First-principles data

Compound & Space group & Case & Method & Remark & Result & measured \\
\hline
3R-tungsten(IV) sulfide & R3m, rhombohedral & at 0.5 GPa & r²SCAN+rVV10 & - & volume 17.8 Å³/atom & WS2 (R3m) at ambient pressure: volume = 17.74 Å³/atom (diffraction) \\
trigonal WSrF₆ & P312, trigonal & - & DFT-LDA & - & calculated band gap 0.00 eV & - \\
hexagonal AlCsSi & P-6m2, hexagonal & - & optB88-vdW & doubtful: the gap is so narrow that the bands may be inverted & mean electron mass 0.26 m_e & - \\
orthorhombic ZnCdMg₂Te₃Se & Pmm2, orthorhombic & - & vdW-DF3-opt1 & - & energy of formation -0.68 eV/atom & - \\
tetragonal CuNb₄Sc & P4/mmm, tetragonal & - & vdW-DF2 & - & density of states within about 0.2 eV of the Fermi level 1.083 states/eV per atom & - \\
rhombohedral CdSiN₂ & R-3m, rhombohedral & - & r²SCAN & without LO-TO splitting & top optical phonon 1246 cm-1 & - \\
Cd2SSe & I-42d & - & HSE & - & calculated smallest direct gap 1.773 eV & - \\
tetragonal Ru₂LaSb₂ & I4/mmm, tetragonal & - & revTPSS & - & energy of formation -0.54 eV/atom & - \\
monoclinic Zr₂SSe₂Te & Pm, monoclinic & +0.8% uniaxial strain along [001] & rVV10 & without LO-TO splitting & top optical phonon 282 cm-1 & - \\
tetragonal InPt₅P & P4/mmm, tetragonal & - & PET-OMat-S (machine-learned potential) & - & lowest optical phonon at the zone centre (negative if imaginary) 52.07 cm⁻¹ & - \\
orthorhombic Pb₃TeO₄I₂ & Amm2, orthorhombic & - & GGA-PBEsol & - & bulk modulus 45 GPa & - \\
Si2GeSn & R3m & +2.4% biaxial strain in the (0001) plane, other dimensions held & r²SCAN-L & - & density of states within about 0.2 eV of the Fermi level 0.028 states/eV per atom; energy relative to the unstrained cell 11.74 meV/atom; mean in-plane stress, positive in tension 3.555 GPa & - \\